{"compound": "NiAs-type PtBi", "space_group": "P63/mmc", "method": "PET-OMAD-S (machine-learned potential)", "remark": "without LO-TO splitting", "highest zone-center phonon [cm-1]": 167}
{"compound": "ZnSnN2", "space_group": "R3m", "method": "PBE+D3", "lowest optical phonon at the zone centre (negative if imaginary) [cm⁻¹]": 90.13}
{"compound": "ZrWO5", "space_group": "I4mm", "method": "r2SCAN", "volume [Å³/atom]": 19.6}
{"compound": "Cu2ZnSiO4", "space_group": "P-3m1", "method": "MACE-MPA-0 (machine-learned potential)", "volume [Å³/atom]": 10.9}
{"compound": "Si2GeSn", "space_group": "P-4m2", "system": "+2.4% biaxial strain parallel to (001)", "method": "LAK", "lowest optical phonon at the zone centre (negative if imaginary) [cm⁻¹]": 100.9}
{"compound": "Mn5Sn3", "space_group": "P63/mcm", "method": "PET-OMat-S (machine-learned potential)", "elastic constant C44 [GPa]": 22.80, "Poisson's ratio (Hill average)": 0.290, "longitudinal speed of sound in a polycrystal [km/s]": 3.636, "transverse speed of sound in a polycrystal [km/s]": 1.978, "elastic Debye temperature [K]": 254.6}
{"compound": "TiSi", "space_group": "Cmmm", "system": "+1.5% biaxial strain in the (001) plane", "method": "LDA", "density of states within about 0.2 eV of the Fermi level [states/eV per atom]": 0.581, "energy relative to the unstrained cell [meV/atom]": 3.673, "mean in-plane stress, positive in tension [GPa]": 3.002}
{"compound": "Cd2ZnTe3", "space_group": "Cmc21", "method": "PBE0@PBE", "calculated band gap [eV]": 2.32}
{"compound": "Fe2SnPb", "space_group": "P-6m2", "method": "PBEsol", "density [g/cm³]": 10.10, "mean distance to the nearest neighbour [Å]": 2.642, "lattice constant a [Å]": 5.316, "lattice constant c [Å]": 8.816, "mean distance from the Pb site to its 6 nearest neighbours [Å]": 2.681}
{"compound": "MgCd2HgTe4", "space_group": "Amm2", "method": "PET-MAD-S 1.6 (machine-learned potential)", "bulk modulus [GPa]": 38}
{"compound": "In2Al2AsSb3", "space_group": "Imm2", "method": "PBE", "volume [Å³/atom]": 25.6}
{"compound": "La4FeCo3Si4", "space_group": "I-42m", "method": "PBEsol", "density [g/cm³]": 6.540, "mean distance to the nearest neighbour [Å]": 2.537, "lattice constant a [Å]": 5.619, "lattice constant c [Å]": 14.48, "mean distance from the Co site to its 4 nearest neighbours [Å]": 2.300}
{"compound": "ferroelectric LiTaO3", "method": "PBE", "formation energy [eV/atom]": -2.79, "observed": "formation enthalpy -1419.2 kJ/mol (hexagonal, 298 K)"}
{"compound": "TaWMoSi6", "space_group": "Cm", "method": "PBE", "density of states within about 0.2 eV of the Fermi level [states/eV per atom]": 0.253}
{"compound": "CuGaS2", "space_group": "P4/mmm", "method": "r2SCAN", "remark": "without LO-TO splitting", "highest zone-center phonon [cm-1]": 318, "observed": "CuGaS2 (chalcopyrite, I-42d): highest zone-centre phonon 372 cm⁻¹ (Raman spectroscopy)"}
{"compound": "Sn4GeSi7", "space_group": "Pm", "method": "PBE", "remark": "doubtful: it includes the strain energy of another functional's geometry", "formation energy [eV/atom]": 0.15}